DFT results

orthorhombic Cs₃OCl (Pnma, orthorhombic) by hybrid DFT (HSE06) -> calculated band gap 3.06 eV
monoclinic manganese(III) oxychloride (P2₁/m, monoclinic) by r²SCAN+rVV10 -> calculated band gap 0.74 eV
monoclinic cadmium aluminum sulfide (P2₁, monoclinic) by hybrid DFT (HSE06) -> calculated band gap 3.36 eV; vs experiment: CdAl2S4 (I-4): band gap 3.94 eV (single crystal, 85 K, transmittance and reflectance)
RbZr4N5 (P63mc) by hybrid DFT (HSE06) -> calculated band gap 0.00 eV
monoclinic Pt₃Cu₂Ga (C2/m, monoclinic) by DFT (r2SCAN) -> calculated band gap 0.00 eV
LiInTe2O8 (C2/c) by DFT (r2SCAN) -> calculated band gap 2.15 eV
cubic TaMo (Pm-3m, cubic) by r²SCAN+rVV10 -> calculated band gap 0.00 eV
tetragonal Zr₂Sn (I4/mmm, tetragonal) by DFT (r2SCAN) -> calculated band gap 0.00 eV
Hg(NO3)2 (Ccce) by r²SCAN+rVV10 -> calculated band gap 2.07 eV
AgCuAl2Te4 (P-4m2) by HSE06+D3 -> calculated band gap 1.72 eV
Ba3Sr2Nb4O15 (P-3m1) by DFT (r2SCAN) -> calculated band gap 3.20 eV
tetragonal Th₃O₄Se₂ (I4/mmm, tetragonal) by hybrid DFT (HSE06) -> calculated band gap 2.03 eV
LuBiO4 (P2/m) by r²SCAN+rVV10 -> calculated band gap 0.56 eV
hexagonal silver monoiodide (P6₃/mmc, hexagonal) by r²SCAN+rVV10 -> calculated band gap 1.47 eV; vs experiment: AgI (phase not stated): band gap 2.8 eV (direct)
hexagonal OsRh₂Ir₂ (P6₃/mmc, hexagonal) by DFT (r2SCAN) -> calculated band gap 0.00 eV
orthorhombic Tl₂Cu₂SiS₄ (Ibam, orthorhombic) by DD-r²SCANH with spin-orbit coupling -> calculated band gap 1.62 eV
tetragonal beryllium chromate (I-4, tetragonal) by r²SCAN+U -> calculated band gap 2.88 eV
rhombohedral Sr₃ScRhO₆ (R-3c, rhombohedral) by DFT (r2SCAN) -> calculated band gap 2.76 eV
hexagonal zinc telluride (P6₃mc, hexagonal) by HSE06+D3 -> calculated band gap 2.45 eV; vs experiment: ZnTe (P63mc): band gap 2.3 eV (nanostructure, micro-photoluminescence of single nanowires at room temperature)
rhombohedral boron subphosphide (R-3m, rhombohedral) by GW (G₀W₀@r²SCAN) -> calculated band gap 3.36 eV; vs experiment: band gap 3.3 eV (300 K, indirect)
rhombohedral ScZrP₂ (R-3m, rhombohedral) by DFT (r2SCAN) -> calculated band gap 0.00 eV
trigonal BiCdSbO₆ (P312, trigonal) by hybrid DFT (HSE06) -> calculated band gap 2.21 eV
LaThN2 (Pmmn) by DFT (r2SCAN) -> calculated band gap 0.00 eV
tetragonal BeAl₂Te₄ (I-42m, tetragonal) by HSE06+D3 -> calculated band gap 1.86 eV